[rev-vdW-DF2] PbSb2S4 [#166]: formation energy per atom = -0.43 eV atom⁻¹
[DFT (r2SCAN)] In2AlAsSb2 [#22], uniaxially strained by +2% along [001]: cell parameter a = 3.104 angstrom, lattice parameter b = 7.863 angstrom, c-axis lattice parameter = 24.49 angstrom, calculated density = 6.390 g/cm³, average nearest-neighbor distance ⟨d_NN⟩ = 2.830 angstrom, shortest bond length from In to its first coordination sphere = 2.854 angstrom
[AM05] Ti7InN2 [#225]: DOS near E_F (about ±0.2 eV) = 1.046 states/eV per atom
[DFT (LDA)] SbGaSe2Te [#160], under 8 GPa pressure (remark: doubtful: the average over energy may be far from the value at the Fermi level itself, and can even change the other way): DOS near E_F (about ±0.2 eV) = 0.275 states/eV per atom
[GLLB-SC] Pb4SbBr5 [#12]: electron band mass = 0.24 m0
[hybrid DFT (HSE06)] C2N2Te3 [#62] (remark: doubtful): hole effective mass (harmonic mean over directions) = 0.815 m0
[hybrid DFT (HSE06)] SrHgS2O8 [R-3]: theoretical band gap = 4.68 eV
[rev-vdW-DF2] Ga4S2Se3Te [#6]: cell volume per atom = 23.1 Å³ per atom
[PET-OMat-S (machine-learned potential)] CaZr2Pt3 [#123]: lowest Γ-point phonon frequency excluding acoustic modes (imaginary reported as negative) = 39.28 cm⁻¹
[SevenNet-0 (machine-learned potential)] VPd2Au [#63] (remark: not the ground state): formation energy per atom = -0.22 eV atom⁻¹
[hybrid DFT (HSE06)] Sr2ZrSnO6 [P4/mmm]: calculated density = 5.794 g/cm³, average nearest-neighbor distance ⟨d_NN⟩ = 2.205 angstrom, cell parameter a = 4.111 angstrom, c-axis lattice parameter = 8.160 angstrom, mean bond length between the Sr site and its 12 nearest neighbours = 2.900 angstrom
[SCAN] RaBi2O6 [#162]: cell volume per atom = 18.1 Å³ per atom
[SevenNet-l3i5 (machine-learned potential)] Ge4SSe2Te [#10]: lowest Γ-point phonon frequency excluding acoustic modes (imaginary reported as negative) = -122.6 cm⁻¹
[AM05] Zr8NiPtGa2 [#89]: DOS near E_F (about ±0.4 eV) = 1.251 states/eV per atom
[rev-vdW-DF2] TiPtS4 [P2/m]: hole effective mass (harmonic mean over directions) = 0.485 m0
[DFT-PBEsol] LaYAl2O6 [#44]: theoretical direct band gap = 4.127 eV
[hybrid DFT (HSE06)] CsSn4Bi3 [P4/mmm] (remark: doubtful: it includes the strain energy of another functional's geometry): formation energy per atom = -0.01 eV atom⁻¹
[DFT (r2SCAN)] Cu6S5Se [#21]: DOS near E_F (about ±0.4 eV) = 0.757 states/eV per atom
[DFT (r2SCAN)] SmIr3B [#221]: DOS near E_F (about ±0.2 eV) = 1.670 states/eV per atom, DOS spin polarization near E_F = 69.22 %, Hill shear modulus = 97.40 GPa, Hill-averaged Young's modulus = 254.8 GPa, C11 = 415.3 GPa, C12 = 124.6 GPa
[DFT (r2SCAN)] Au4SnSb [#99]: cell volume per atom = 20.8 Å³ per atom
[DFT-PBEsol] MgSn2Se3 [#71]: cell volume per atom = 24.7 Å³ per atom
[DFT-PBEsol] LaTaN2O [#69], (001) plane strained biaxially by -0.75%: hole effective mass (harmonic mean over directions) = 0.295 m0, strain energy per atom = 2.106 meV/atom, average of the two in-plane principal stresses (tension taken as positive) = -3.316 GPa
[r2SCAN+rVV10] 8H-SiC [P63mc]: theoretical direct band gap = 3.256 eV [observed: SiC (3C, F-43m): smallest direct gap = 6.0 eV (298 K)]
[SOGGA11] 2H-ZnSe, uniaxially strained by -1.5% along [11-20]: theoretical direct band gap = 1.845 eV [observed: unstrained ZnSe (P63mc): band gap = 2.87 eV (single crystal, 15 K, optical transmission)]